With vdW-DF3-opt2, we obtain for La3Te2Br2 (No. 166) a volume of 33.6 Å³/atom.

With PBE, we obtain for BaRh2B2 (No. 139) a volume of 17.7 Å³/atom. In experiments on it, the volume is 17.24 Å³/atom (diffraction).